DFT results

Within DFT-HSE06, ordered Hf0.25Zr1.75N2O in Imm2 is found to have an a of 5.653 Å, a unit-cell edge length b of 11.30 Å, a unit cell dimension c of 11.00 Å, a ρ of 4.693 g/cm^3 and a nearest-neighbor distance averaged over all atoms of 2.030 Å.

Zr4Ti4CuAg3 in Cm ((010) biaxial strain, ε = +3%) was studied in DFT-r2SCAN, where its a equals 9.106 Å, its unit-cell edge length b equals 8.524 Å, its unit cell dimension c equals 6.348 Å, its ρ equals 6.812 g/cm^3, its nearest-neighbor distance averaged over all atoms equals 2.804 Å and its distance from zirconium to the closest atom in its first coordination shell equals 2.916 Å.

Within HSE06+D3, C7H9N in C2/c (remark: doubtful: two programs disagree under rVV10) is found to have an a of 13.33 Å and a unit cell dimension c of 9.504 Å.

SrC2 in P-1 (started as P-1 (form 1)) was studied in DFT-PBEsol, where its a equals 4.091 Å, its unit-cell edge length b equals 4.096 Å, its unit cell dimension c equals 4.147 Å, its ρ equals 3.319 g/cm^3, its nearest-neighbor distance averaged over all atoms equals 1.759 Å and its min. NN distance for Sr equals 2.755 Å. When SrC2 (I4/mmm) is measured, the density is 3.19 g/cm³ (pycnometry).

Within DFT-HSE06, silver gallium sulfide in R-3m is found to have an a of 3.605 Å, a unit cell dimension c of 21.95 Å, a ρ of 4.874 g/cm^3, a nearest-neighbor distance averaged over all atoms of 2.384 Å, a distance from sulfur to the closest atom in its first coordination shell of 2.361 Å and a longest S–X distance (X = first-shell neighbor) of 2.452 Å. As measured, AgGaS2 (chalcopyrite, I-42d) has a density of 4.72 g/cm³ (X-ray).

OsCl4 in Cmmm was studied in HSE06+D3, where its a equals 8.071 Å, its unit-cell edge length b equals 8.720 Å, its unit cell dimension c equals 3.585 Å, its ρ equals 4.370 g/cm^3, its nearest-neighbor distance averaged over all atoms equals 2.301 Å and its distance from chlorine to the closest atom in its first coordination shell equals 2.252 Å. In the lab, it shows a = 7.929, b = 8.326, c = 3.56 Å (experimental cell quoted from Inorg. Chem. 16, on the paper's own axes). In the lab, OsCl4 (cubic, P4332) shows a density of 4.38 g/cm³.

Within HSE06+D3, C8H12N4 in P-1 (ε_[001] = +1.2%, uniaxial) is found to have an a of 5.304 Å, a unit-cell edge length b of 6.077 Å, a unit cell dimension c of 7.584 Å, a ρ of 1.196 g/cm^3, a nearest-neighbor distance averaged over all atoms of 1.143 Å and a distance from carbon to the closest atom in its first coordination shell of 1.088 Å. In the lab, C8H12N4 (P-1) shows a = 5.422, b = 6.157, c = 7.628 Å (183 K, X-ray diffraction, on the paper's own axes).

Within HSE06+D3, alpha-CF4 in C2/c (at 3 GPa) is found to have an a of 8.027 Å, a unit-cell edge length b of 3.983 Å, a unit cell dimension c of 7.745 Å, a ρ of 2.691 g/cm^3, a nearest-neighbor distance averaged over all atoms of 1.323 Å and a distance from fluorine to the closest atom in its first coordination shell of 1.322 Å. Experimentally, CF4 (C2/c) has a = 8.435, b = 4.32, c = 8.48 Å (diffraction, on the paper's own axes).

C4H9NO2S in P-1 was studied in HSE06+D3, where its a equals 5.137 Å, its unit-cell edge length b equals 5.460 Å, its unit cell dimension c equals 11.31 Å, its ρ equals 1.528 g/cm^3 and its nearest-neighbor distance averaged over all atoms equals 1.136 Å. In the lab, it shows a = 5.168, b = 5.496, c = 11.306 Å (single crystal, 100 K, single-crystal X-ray diffraction, on the paper's own axes).

Co3BiO8 in R-3m (at 20 GPa) was studied in DFT-r2SCAN, where its a equals 5.265 Å, its unit cell dimension c equals 15.11 Å, its ρ equals 7.057 g/cm^3, its nearest-neighbor distance averaged over all atoms equals 1.864 Å and its average Bi-site bond length (6 nearest neighbors) equals 2.110 Å.

Within DFT-PBEsol, TaCr3S8 in R-3m (parallel spins) is found to have an a of 6.744 Å, a unit cell dimension c of 15.97 Å, a ρ of 4.699 g/cm^3 and a nearest-neighbor distance averaged over all atoms of 2.348 Å.

Within DFT-r2SCAN, YCo2NiGa4 in R-3m (ε_[0001] = -0.5%, uniaxial) is found to have an a of 4.022 Å, a unit cell dimension c of 25.38 Å, a ρ of 7.630 g/cm^3, a nearest-neighbor distance averaged over all atoms of 2.486 Å, a distance from yttrium to the closest atom in its first coordination shell of 2.937 Å and a longest Y–X distance (X = first-shell neighbor) of 2.937 Å.